monoclinic GaIn₃TeS₃ (space group Pm) (+1.5% biaxial strain in the (001) plane, other dimensions held) was studied in revM06, where its computed smallest direct gap equals 3.415 eV.

monoclinic Be₂MgSeS₂ (space group Cc) was studied in r²SCAN+D4, where its volume equals 17.7 Å³/atom.

monoclinic AlInAuAgS₂Se₂ (space group C2) was studied in r²SCANh, where its volume equals 24.3 Å³/atom.

tetragonal SnMgK₂Te₄ (space group I4̄2m) was studied in B3PW91, where its computed smallest direct gap equals 2.257 eV.

tetragonal Ca₄AsTe₂Cl (space group I4/mmm) was studied in DFT-PBEsol, where its formation energy equals -1.64 eV/atom.

Measurements on unstrained HfGeO4 (I41/a) find a volume of 10.34 Å³/atom (diffraction). scheelite-type HfGeO₄ (+1.2% uniaxial strain along [100]) was studied in PET-OMat-S (machine-learned potential), where its volume equals 10.6 Å³/atom.

Within DFT-PBEsol, monoclinic TlCsTeSe₄ (space group Cm) (remark: doubtful) is found to have a hole mass (harmonic mean over directions) of 0.511 m_e.

Hf2S3Se (space group Pm) was studied in HSE06+D3, where its lowest optical phonon at the zone centre (negative if imaginary) equals 58.06 cm⁻¹.

rhombohedral ZrTeHBr (space group R3m) was studied in r²SCAN+D3(BJ), where its hole mass (harmonic mean over directions) equals 0.716 m_e.

hexagonal IrLaGe (space group P6₃/mmc) was studied in MACE-MPA-0 (machine-learned potential) (remark: without LO-TO splitting), where its highest zone-center phonon frequency equals 208 cm-1.

cubic InPtHfLi (space group F4̄3m) (on the lattice of LiHfPtAl) was studied in DD-RSH-CAM, where its computed band gap equals 1.46 eV.

Within DFT-PBEsol, rhombohedral CuLuO₂ (space group R3̄m) is found to have a bulk modulus of 135 GPa.

monoclinic V₅TiC₄N₂ (space group C2) was studied in HSE03, where its density of states within about 0.4 eV of the Fermi level equals 0.431 states/eV per atom and its energy of mixing from Ti3C2N and V3C2N in the Immm structure equals 3.514 meV/atom.

orthorhombic VMgO₃ (space group Cmcm) was studied in SOGGA, where its formation energy equals -2.53 eV/atom.

Within DFT-PBEsol, AgCu5 (space group R32) (on the lattice of RhCu5) is found to have a resistivity from phonons at 300 K (in the basal plane) of 2.380 μΩ cm, a resistivity from phonons at 300 K (along c) of 2.643 μΩ cm, an electron-phonon coupling constant λ of 0.155 and an electrons' mean free path at 300 K of 33.05 nm.

beta-Sn (+1.6% biaxial strain in the (100) plane) was studied in optB88-vdW, where its lowest optical phonon at the zone centre (negative if imaginary) equals 40.48 cm⁻¹.

Within PET-OMAD-S (machine-learned potential), monoclinic Ir₃Na₃SeS₅ (space group Cm) is found to have a transverse speed of sound in a polycrystal of 2.310 km/s and an elastic Debye temperature of 292.7 K.

Within PET-OMat-S (machine-learned potential), AuCu2Zn (space group I-4m2) is found to have a bulk modulus of 125 GPa.

Within PET-OMat-S (machine-learned potential), orthorhombic HgMg₃S₄ (space group Cmmm) is found to have a bulk modulus of 73 GPa.

trigonal Zn₄Hg₂S₃Se₃ (space group P3m1) (-1% uniaxial strain along [0001]) was studied in hybrid DFT (HSE06) (remark: without LO-TO splitting), where its highest zone-center phonon frequency equals 331 cm-1.

Ag2CdSiSSe3 (space group Cm) was studied in HSE12, where its bulk modulus equals 54 GPa.

In5GaS8 (space group I-4) (+1% uniaxial strain along [110]) was studied in PET-OMAD-S (machine-learned potential), where its lowest optical phonon at the zone centre (negative if imaginary) equals 32.96 cm⁻¹.

Within PET-MAD-S 1.6 (machine-learned potential), orthorhombic Cu₂Cs₂Cl₂IBr (space group Amm2) (+1.5% uniaxial strain along [001]) (remark: without LO-TO splitting) is found to have a highest zone-center phonon frequency of 243 cm-1.

Within DFT-PBEsol, orthorhombic CdHf₂N (space group Cmcm) is found to have an elastic Debye temperature of 342.7 K.

rhombohedral ZnMg₃Se₄ (space group R3̄m) was studied in r²SCAN+D3(BJ), where its volume equals 19.7 Å³/atom.

Within SevenNet-0+D3(BJ) (machine-learned potential), rhombohedral YAsO₃ (space group R3m) is found to have a volume of 17.6 Å³/atom.

Within DFT-PBEsol, monoclinic B₂SiGe₃P₂ (space group C2) is found to have a formation energy of -0.05 eV/atom.

Within DFT (r2SCAN), rhombohedral CdCa₂SeO₆ (space group R3̄) is found to have a static dielectric constant of 17.4.

Within DFT-PBEsol, rhombohedral AlHgPSe (space group R3m) is found to have a formation energy of -0.37 eV/atom.

Within PET-MAD-S 1.6 (machine-learned potential), tetragonal GaLaCa₂N (space group P4/mmm) (remark: without LO-TO splitting) is found to have a highest zone-center phonon frequency of 340 cm-1.

monoclinic Sr₄Sb₃AsH₄ (space group Cm) was studied in DFT-PBEsol, where its bulk modulus equals 31 GPa.

Within DFT (LDA), orthorhombic Ca₂SiSe₄ (space group Ama2) is found to have a volume of 24.4 Å³/atom.